r²SCAN+rVV10 gives InNbF8 in Amm2 a mean atomic volume of 12.0 Å³/atom.
When Li2S (Fm-3m) is measured, the volume is 15.62 Å³/atom (diffraction). PBEsol+D3(BJ) gives antifluorite Li2S in Fm-3m a mean atomic volume of 14.5 Å³/atom.
r²SCAN predicts that ordered In0.2Ga0.8P0.4As0.6 in Imm2 has a mean atomic volume of 22.8 Å³/atom.
GGA-PBEsol predicts that Rb2VBr5 in I4mm ([001] axis strained uniaxially by -1.6%) has a mean atomic volume of 34.8 Å³/atom.
SOGGA predicts that ordered Li2Si0.5Ge0.5S3 in Cm ((001)-plane biaxial strain: +3%) has a mean atomic volume of 19.9 Å³/atom.
HSE gives Ir8Co in I4/mmm a mean atomic volume of 13.6 Å³/atom.
r²SCAN gives La3Au3Bi2AsH3 in R3 a mean atomic volume of 21.1 Å³/atom.
Measurements on Cr3Ir (Pm-3n) at ambient pressure find a volume of 12.71 Å³/atom (diffraction). DFT-LDA gives Cr3Ir in Pm-3n (at 15 GPa) a mean atomic volume of 11.3 Å³/atom.
r²SCAN+D3(BJ) predicts that ordered Hf0.5Zr0.5MoO5 in P-1 has a mean atomic volume of 15.6 Å³/atom.
In experiments on unstrained MoB (I41/amd), the volume is 10.23 Å³/atom (diffraction). HSE gives beta-MoB in Cmcm ([010] axis strained uniaxially by +1.6%) a mean atomic volume of 10.2 Å³/atom.
vdW-DF3-opt1 gives Zn2InSb2 in I4/mmm ((110)-plane biaxial strain: -1.2%) a mean atomic volume of 24.0 Å³/atom.
PET-MAD-S 1.6 (machine-learned potential) gives TiRh2Al5 in Cm (-1.6% uniaxial strain along [001]) (remark: doubtful: it relaxed to a cell whose proportions differ from the given one's by over 8%) a mean atomic volume of 15.0 Å³/atom.
GGA-PBEsol predicts that LuInH4F2 in I4/mmm has a mean atomic volume of 16.6 Å³/atom.
GGA-PBEsol predicts that Cr6CoRh in P-4m2 has a mean atomic volume of 11.5 Å³/atom.
MACE-MPA-0 (machine-learned potential) predicts that ordered YAgZr0.5Ti0.5S4 in C2/m has a mean atomic volume of 23.3 Å³/atom.
HSE06+D3(BJ) gives Hf2Zr2Se7Te in Cm (at 6 GPa) a mean atomic volume of 21.9 Å³/atom.
MACE-MPA-0 (machine-learned potential) predicts that CsNa2As in R3m has a mean atomic volume of 37.2 Å³/atom.
r²SCAN gives Pt2AuCu2Pd3 in C2/m ([010] axis strained uniaxially by +3.6%) a mean atomic volume of 14.8 Å³/atom.
HSE predicts that CaLaCo4As4 in P4/mmm has a mean atomic volume of 16.6 Å³/atom.
SevenNet-l3i5 (machine-learned potential) predicts that Fe5MnPt6 in Immm (remark: not the ground state) has a mean atomic volume of 13.9 Å³/atom.
r²SCAN gives NaCdF3 in R3c ([11-20] axis strained uniaxially by +2%) a mean atomic volume of 14.3 Å³/atom.
SCAN+rVV10 predicts that PtSSe in P63mc has a mean atomic volume of 20.4 Å³/atom.
MACE-MPA-0 (machine-learned potential) predicts that LiHf3O6 in Cm has a mean atomic volume of 12.4 Å³/atom.
MACE-MPA-0 (machine-learned potential) predicts that Hf3Fe4Ga in R-3m has a mean atomic volume of 14.5 Å³/atom.
r²SCAN predicts that Tl2PbMo2O8 in R-3m has a mean atomic volume of 17.5 Å³/atom.
r²SCAN predicts that ordered Mg0.5Hg0.25Zn0.25Se in R3m has a mean atomic volume of 26.1 Å³/atom.
revTPSS predicts that tetragonal CsSnBr3 has a mean atomic volume of 39.6 Å³/atom.
PET-OMat-S (machine-learned potential) predicts that UCo4Sn in F-43m has a mean atomic volume of 14.1 Å³/atom.
MACE-MPA-0 (machine-learned potential) gives AuNiSn in P-62m a mean atomic volume of 17.2 Å³/atom.
r²SCAN predicts that MgZn2O3 in I-4m2 has a mean atomic volume of 11.8 Å³/atom.
GGA-PBEsol gives ordered In0.5Al0.5Te in R-3m a mean atomic volume of 27.3 Å³/atom.
r²SCAN gives CoNi2Sb8 in P-1 a mean atomic volume of 22.3 Å³/atom.